Simulation summary

HSE06@PBE gives monoclinic SnGe<sub>2</sub>SiO<sub>8</sub> in C2/m a calculated smallest direct gap of 3.827 eV. PBE0 gives monoclinic ordered Mg<sub>0.5</sub>Zn<sub>0.5</sub>O in C2/m (+3% uniaxial strain along [010]) a calculated smallest direct gap of 4.420 eV. In experiments on Mg0.5Zn0.5O (alloy, P63mc), the band gap is 4.5 eV (film). GGA-PBE gives calcite-type AlBO<sub>3</sub> a calculated smallest direct gap of 5.932 eV. r²SCAN gives tetragonal Ba<sub>4</sub>Zr<sub>3</sub>TiO<sub>12</sub> in P4/mmm a calculated smallest direct gap of 2.430 eV. HSE06@PBE predicts that monoclinic In<sub>5</sub>GaP<sub>6</sub> in Pm (-1.5% uniaxial strain along [010]) has a calculated smallest direct gap of 1.484 eV. LDA gives 4H-SnS<sub>2</sub> a calculated smallest direct gap of 1.363 eV. As measured, SnS2 (P-3m1) has a smallest direct gap of 2.88 eV (optical measurement). optB88-vdW gives rhombohedral Zn<sub>2</sub>HfSnO<sub>6</sub> in R3 (-1% biaxial strain in the (0001) plane) a calculated smallest direct gap of 2.833 eV. GGA-PBE gives CaSrTi2O6 in P4mm a calculated smallest direct gap of 2.456 eV. GW (G0W0 from PBE) predicts that 3R-CuRhO<sub>2</sub> has a calculated smallest direct gap of 1.886 eV. GGA-PBEsol predicts that a 2D sheet of NbReS<sub>4</sub> has a calculated smallest direct gap of 1.618 eV. GGA-PBEsol gives orthorhombic WO<sub>3</sub> in Cmcm (+3.6% uniaxial strain along [001], other dimensions held) a calculated smallest direct gap of 1.133 eV. Measurements on unstrained WO3 (P21/c) find a smallest direct gap of 3.5 eV (direct optical gap, photoelectrochemical). RPBE gives a 2D sheet of ordered W<sub>0.5</sub>Mo<sub>0.5</sub>Te<sub>2</sub> a calculated smallest direct gap of 0.977 eV. r²SCAN gives NaFeN in P63mc (+1% biaxial strain in the (10-10) plane) a calculated smallest direct gap of 0.936 eV. HSE06@PBE predicts that MgSn5O6 in P4mm (-1.5% biaxial strain in the (001) plane) has a calculated smallest direct gap of 2.052 eV. HSE06@PBE gives CuAu-ordered Ga2PAs in P-4m2 (+0.5% uniaxial strain along [001]) a calculated smallest direct gap of 1.906 eV. Experimentally, GaP0.5As0.5 (alloy, F-43m) has a smallest direct gap of 2.04 eV (polycrystal, 1e+17 carriers per cm³, 300 K, electroreflectance). HSE06@PBE gives a sheet of GaS (+0.5% uniaxial strain in its plane, at right angles to a shortest lattice vector) a calculated smallest direct gap of 3.281 eV. HSE gives cubic HfGe in F-43m (on the lattice of PbGe) a calculated smallest direct gap of 0.993 eV. GGA-PBEsol predicts that trigonal Sr<sub>3</sub>HfTi<sub>2</sub>O<sub>9</sub> in P-3m1 (+1.5% biaxial strain in the (0001) plane) has a calculated smallest direct gap of 2.322 eV. mBJ predicts that tetragonal Al<sub>5</sub>P<sub>2</sub>As<sub>2</sub>Sb in I-4m2 has a calculated smallest direct gap of 1.707 eV. HSE predicts that wurtzite InN in P63mc (-0.75% uniaxial strain along [1-100]) has a calculated smallest direct gap of 0.486 eV. Experiment gives unstrained InN (P63mc) a band gap of 0.7 eV (300 K, direct). HSE06@PBE gives GaAl5N6 in Amm2 a calculated smallest direct gap of 4.157 eV. HSE06@PBE gives cubic PbHfO<sub>3</sub> in Pm-3m a calculated smallest direct gap of 3.519 eV. As measured, PbHfO3 (perovskite, Pbam) has a band gap of 3.4 eV (optical measurement). HSE06@PBE gives monoclinic TeSi<sub>3</sub>O<sub>8</sub> in C2 a calculated smallest direct gap of 5.338 eV. LDA gives lithium niobate-type ZnGeO<sub>3</sub> a calculated smallest direct gap of 1.872 eV.